Experimentally, unstrained CuCrS2 (R3m) has an ordered moment of 2.37 μB (for Cr, by neutron diffraction). When rhombohedral CuCrS$_{2}$ in R3m (+2% biaxial strain in the (0001) plane) is calculated with PBE, the largest spin moment on one atom is 2.687 μB.